Computed values

Ga4Se3S (space group P3m1), -2% biaxial strain in the (0001) plane by optB86b-vdW (remark: doubtful) → conduction-band effective mass 0.42 m_e
strontium aluminum niobium oxide Sr3AlNbO7 (space group I4mm, No. 107) by PBEsol → volume per atom 13.0 A^3/atom
potassium nickel fluoride KNiF3 (space group P4/mmm, No. 123) by PBE → volume per atom 13.5 A^3/atom
calcium hafnium zirconium oxide Ca2HfZrO6 (space group P4/mmm, No. 123) by MACE-MPA-0 (machine-learned potential) → volume per atom 14.1 A^3/atom
L10 PtZn (space group P4/mmm) by r2SCAN (remark: doubtful: it includes the strain energy of another functional's geometry) → formation energy from the elements -0.62 eV atom⁻¹
intermetallic Ho3V2Sn6 (space group Pmmn, No. 59) by PBE → volume per atom 23.6 A^3/atom
TaVS5 (space group P21/m) by r2SCAN → harmonic mean of the directional hole effective masses 1.499 m_e
tungsten molybdenum antimonide WMoSb2 (space group P-6m2, No. 187) by rSCAN → volume per atom 19.7 A^3/atom
antiperovskite Fe3NRh, +1% biaxial strain in the (001) plane by PBE → largest on-site spin moment 2.544 μ_B, total energy per atom referenced to zero strain 2.246 meV/atom, mean in-plane stress σ∥ (positive = tensile) 3.239 GPa
cadmium zinc telluride CdZnTe2 (space group P3m1, No. 156), -3% uniaxial strain along [11-20], other dimensions held by MACE-MPA-0 (machine-learned potential) (remark: without LO-TO splitting) → highest phonon wavenumber at q = 0 (without LO–TO splitting) 164 cm⁻¹
niobium nitride Nb5N6 (space group P6_3/mcm, No. 193) by PBEsol → formation energy from the elements -1.33 eV atom⁻¹
Ga4S2SeTe (space group P3m1, No. 156) by GW (G0W0 from PBE) → calculated direct gap Eg,dir 1.080 eV
GeSiO4 (space group C2221) by PBEsol → distance from oxygen to the furthest atom in its first coordination sphere 1.742 Å
InTe-II by PBEsol → K0 49 GPa; vs experiment: bulk modulus 69.7 GPa (6-coordinate)
intermetallic LuCoGa5 (space group P4/mmm, No. 123), -2% uniaxial strain along [001] by LDA → volume per atom 15.4 A^3/atom
BiBr2CrS2 (space group Pmm2, No. 25) by rev-vdW-DF2 → a-axis lattice constant 3.752 Å, b-axis lattice constant 5.173 Å, c-axis length 8.258 Å, ρ_calc 5.024 g/cc, average nearest-neighbor distance ⟨dNN⟩ 2.595 Å, shortest Br–neighbor distance in the first coordination shell 2.538 Å
NbRu2IrO8 (space group Imm2), at 10 GPa by r2SCAN+D3(BJ)-ATM → density of states within about 0.4 eV of the Fermi energy 0.437 states/eV per atom
Sr2ZrPbO6 (space group P4mm) by PBE (remark: doubtful: it includes the strain energy of another functional's geometry) → E − E(Amm2) -1.45 meV/atom
tungsten molybdenum oxide W3MoO12 (space group Cmmm, No. 65) by PBE → volume per atom 14.0 A^3/atom
copper tungsten sulfide Cu2WS4, 2D form, +4% biaxial strain in its plane by WC → calculated direct gap Eg,dir 1.834 eV
intermetallic AuCuSn2 (space group P-3m1, No. 164), -4.5% uniaxial strain along [1-100] by PBE → a-axis lattice constant 4.198 Å, c-axis length 5.367 Å, ρ_calc 9.745 g/cc, average nearest-neighbor distance ⟨dNN⟩ 2.704 Å, shortest Sn–neighbor distance in the first coordination shell 2.725 Å, distance from tin to the furthest atom in its first coordination sphere 2.873 Å; vs experiment: unstrained AuCuSn2 (P-3m1): a = 4.26, c = 5.269 Å (single crystal, X-ray diffraction)
InP2N3 (space group Cm) by PBEsol → harmonic mean of the directional hole effective masses 0.606 m_e
perovskite F3MgNa (space group Pnma, No. 62) by HSE06@PBE → calculated direct gap Eg,dir 9.236 eV
intermetallic RhCu (space group Pmma, No. 51) by PBE → density of states within about 0.4 eV of the Fermi energy 1.253 states/eV per atom, spin polarization ratio near the Fermi energy -16.44 %, largest on-site spin moment 0.647 μ_B, ΔE vs. P-6m2 order 23.24 meV/atom
cadmium mercury selenide Cd3Hg2Se5 (space group I-4m2, No. 119), -1.2% biaxial strain in the (110) plane by PBEsol → a-axis lattice constant 4.349 Å, c-axis length 30.01 Å, ρ_calc 6.633 g/cc, average nearest-neighbor distance ⟨dNN⟩ 2.638 Å, shortest Se–neighbor distance in the first coordination shell 2.634 Å, distance from selenium to the furthest atom in its first coordination sphere 2.654 Å
CoPtFe (space group P3m1) by PBEsol → formation energy from the elements 0.02 eV atom⁻¹
Au2N3PRb2Ti2 (space group Fmm2, No. 42) by r2SCAN0 → calculated VBM–CBM gap 2.04 eV
GeAs2STe3 (space group Imm2), at 2 GPa by PBE → a-axis lattice constant 5.644 Å, b-axis lattice constant 5.666 Å, c-axis length 11.58 Å, ρ_calc 5.717 g/cc, average nearest-neighbor distance ⟨dNN⟩ 2.570 Å, shortest S–neighbor distance in the first coordination shell 2.341 Å
BrCu2Sb (space group P3m1, No. 156) by PET-MAD-S 1.6 (machine-learned potential) (remark: doubtful: it includes the strain energy of another functional's geometry) → formation energy from the elements -0.06 eV atom⁻¹
hafnium zirconium carbide Hf2ZrC3 (space group P-3m1, No. 164) by revTPSS → calculated VBM–CBM gap 0.00 eV
AlScO3 (space group Pm-3m) by LDA → conduction-band effective mass 0.57 m_e
Cl2Li5PS4 (space group Amm2, No. 38), -0.75% uniaxial strain along [010] by r2SCAN → distance from lithium to the furthest atom in its first coordination sphere 2.706 Å